DFT results

At the PBE level, BeCd2SSe2 (Imm2, #44) shows a conduction-band effective mass of 0.13 m0. According to PBEsol, CoMoTa2 (110) (Fm-3m, #225) (8.8 Å film) has an average nearest-neighbour interatomic distance of 2.604 angstrom, a slab thickness between the outermost nuclei of 6.520 angstrom and a shortest interatomic distance of 2.518 angstrom. According to PBE, HfN2W (P-6m2, #187) has a single-crystal elastic constant C13 of 146.5 GPa, a single-crystal elastic constant C33 of 589.7 GPa, a single-crystal elastic constant C44 of 179.0 GPa, a Voigt-Reuss-Hill Poisson ratio ν_VRH of 0.232, a polycrystalline longitudinal sound velocity of 6.146 km/s and a polycrystalline transverse sound velocity of 3.632 km/s. According to LDA, FeNiPt2 (110) (Pmmm, #47) (8.6 Å film) has a D(E) averaged from about 0.2 eV below to about 0.2 eV above EF of 1.222 states/eV per atom, an electron spin polarization in an energy window around EF of -30.97 % and a maximum site-projected spin moment of 3.010 μB. At the MACE-MPA-0 (machine-learned potential) level, L10 AgPd shows a cell volume per atom of 16.7 Å^3/atom. At the PET-MAD-S 1.6 (machine-learned potential) level, Mg3ZnIn2 (P-62m) shows a lowest optical-branch frequency at the BZ center (negative for an imaginary mode) of 70.09 cm^-1. According to PBE, the Cl(O) defect (site 2 of 4) in vanadium pentoxide (V2O5) (Pnma, #62) (1 in 20) has a calculated widest DOS gap near the Fermi level EF of 1.320 eV and a calculated electronic gap between occupied and empty levels of 0.051 eV. In the lab, undoped V2O5 (Pmmn) shows an optical gap of 2.31 eV (powder, diffuse reflectance). According to LDA+U, CuSnO2 (P4mm) (remark: doubtful) has a D(E) averaged from about 0.2 eV below to about 0.2 eV above EF of 0.427 states/eV per atom and an average Fermi velocity of 3.332 10⁵ m/s. At the rVV10 level, PdPt3Si3SnTi4 (R3m, #160) (remark: doubtful: it includes the strain energy of another functional's geometry) shows a formation energy of -0.72 eV atom⁻¹. At the HSE06@PBE level, zinc-blende boron arsenide (110) (20.4 Å film) shows a calculated direct gap Eg,dir of 2.263 eV. Measurements on bulk BAs (F-43m) find a smallest direct gap of 4.12 eV (298 K, ellipsometry). At the PBE level, In3AlGa2N6 (C2/m) (remark: doubtful) shows a harmonic mean of the directional hole effective masses of 0.610 m0. At the PBE level, Ge3LaRh (100) (I4mm, #107) (4.5 Å film) shows a vacuum work function of 4.21 eV. According to PBE+D3(BJ), AsHg2I (11-20) (R3m, #160) (9.0 Å film) (remark: doubtful: it includes the strain energy of another functional's geometry) has a specific surface energy of 0.20 J/m2. According to PBE, the W(V) defect in C3Nb4V2 (C2/m, #12) (12.5% W) has a D(E) averaged from about 0.4 eV below to about 0.4 eV above EF of 0.564 states/eV per atom. According to LDA, the Vac(Ge)^{0} defect (site 6 of 7) in Ge7Si3 (Cm, #8) (30-atom cell, Si-rich) (remark: doubtful: it includes the strain energy of another functional's geometry) has an energy of formation of 2.42 eV. At the PBEsol level, C4Hf3Ta (P4/mmm, #123) shows a cell volume per atom of 11.9 Å^3/atom. According to PBE, the Cu(Au)^{0} defect in AuCu2 (P-3m1, #164) (27-atom cell, Cu-rich) has an energy of formation of -0.06 eV. At the r2SCAN level, O substituting for N (site 1 of 3) in W4MoN5 (P-6m2) (1 in 20) (remark: doubtful: the cells may differ in a second way, such as a distortion that only some of them made, so their differences needn't come from the stated change) shows a substitution energy E_sub of -0.21 eV. According to PBE, CoFe (11-20) (P-6m2, #187) (3.7 Å film) (remark: not the ground state) has a vacuum work function of 4.14 eV. According to PBE, a two-dimensional structure of SSe5W3 (remark: doubtful) has an electron affinity of 3.48 eV. According to r2SCAN, the Vac(As)^{0} defect in AsSbSnZn (R3m, #160) (28-atom cell, from the pure elements) has an energy of formation of 1.52 eV. According to r2SCAN, the Ga(Ge) defect (site 2 of 7) in Ge7Si (P3m1, #156) (14.3% Ga) (remark: doubtful) has a total magnetization of the cell of 0.165 μB and a maximum site-projected spin moment of 0.050 μB. According to LDA, t-hafnium oxide (100) (5.4 Å film) has an electron affinity of 2.46 eV. In the lab, HfO2 (phase not stated) shows an electron affinity of 2.7 eV. According to PBE0@PBE, alpha-quartz-type beryllium fluoride (0001) (8.7 Å film) has an electron affinity of 1.72 eV. According to r2SCAN, wurtzite magnesium selenide (11-20) (P63mc, #186) (8.4 Å film) has an average nearest-neighbour interatomic distance of 2.511 angstrom, a slab thickness between the outermost nuclei of 6.621 angstrom and a shortest interatomic distance of 2.485 angstrom. At the PBEsol+D3(BJ) level, aluminum arsenide (AlAs) shows a calculated VBM–CBM gap of 1.39 eV. As measured, it has a band gap of 2.16 eV (298 K). At the PBE+D3(BJ) level, the Vac(S)^{0} defect in Mo2SSe3 (P-3m1, #164) (36-atom cell) shows an average nearest-neighbor outward relaxation at the defect site of 0.018 angstrom and a max. displacement of host atoms of 0.117 angstrom. At the r2SCAN level, Nb substituting for W (site 2 of 2) in TaW2MoP4 (Pmm2) (25% Nb) shows a D(E) averaged from about 0.4 eV below to about 0.4 eV above EF of 0.406 states/eV per atom. At the r2SCAN level, Al2NiRh (110) (P4/mmm, #123) (4.1 Å film) shows an average nearest-neighbour interatomic distance of 2.471 angstrom, a slab thickness between the outermost nuclei of 2.139 angstrom and a shortest interatomic distance of 2.447 angstrom. According to rev-vdW-DF2, a neutral S vacancy in PbCdSSe (R3m) (28-atom cell) (remark: doubtful) has a calculated electronic gap between occupied and empty levels of 0.161 eV. At the PBEsol level, the Vac(Na)^{0} defect (next to 3 Br, 3 N and 3 Na) in BrNNa2 (P-6m2, #187) (32-atom cell) shows an average nearest-neighbor outward relaxation at the defect site of -0.127 angstrom and a max. displacement of host atoms of 0.645 angstrom. At the PET-OMat-S (machine-learned potential) level, AsBaPt (001) (P213, #198) (6.8 Å film) shows a specific surface energy of 0.56 J/m2.